Computed values

Compound  Space group  System  Functional  Remark  Result  expt.
tetragonal GaHgCdCuTe4  I-4, no. 82  -  PET-OMAD-S (machine-learned potential)  -  elastic constant C44 24.22 GPa; Poisson's ratio (Hill average) 0.339; longitudinal speed of sound in a polycrystal 3.254 km/s; transverse speed of sound in a polycrystal 1.607 km/s; elastic Debye temperature 171.9 K  -
tetragonal lutetium oxide iodide  P4/nmm, no. 129  -  rVV10  -  density 7.582 g/cm³; mean distance to the nearest neighbour 2.600 Å; lattice constant a 3.890 Å; lattice constant c 9.201 Å; mean distance from the Lu site to its 4 nearest neighbours 2.225 Å  a = 3.858, c = 9.189 Å
rhombohedral Hf5C4O  R-3m, no. 166  using the Ti5C4O cell parameters  r²SCAN  -  mean distance to the nearest neighbour 2.139 Å; mean distance from the Hf site to its 6 nearest neighbours 2.163 Å  -
orthorhombic Hf4CO  Pmmm, no. 47  -  MS-B86bl  doubtful: it includes the strain energy of another functional's geometry  energy relative to the I41md order 11.48 meV/atom  -
trigonal Al3Ga5TeSe7  P3m1, no. 156  under biaxial strain of -2.25% in the (0001) plane  rev-vdW-DF2  -  computed band gap 0.18 eV  -
tetragonal GaFe5  P4/mmm, no. 123  -  r²SCAN+rVV10  -  volume 11.9 Å³ per atom  -
tetragonal CdPb4S4Te  I4/m, no. 87  -  r²SCAN  -  energy of formation -0.61 eV per atom  -
SnPb2STe2  C2/m  -  HSE06  doubtful: it includes the strain energy of another functional's geometry  energy of formation -0.39 eV per atom  -